Calculated properties

Within PBEsol, InScAl2N4 (indium scandium aluminum nitride) in #166 (on the lattice of YScAl2N4) is found to have a lowest optical phonon at the zone centre (negative if imaginary) of 108.6 cm⁻¹. Within SCAN, zinc-blende InP (+1.5% uniaxial strain along [001]) is found to have a volume of 25.6 Å³ per atom. When unstrained InP (F-43m) is measured, the volume is 25.41 Å³/atom (diffraction).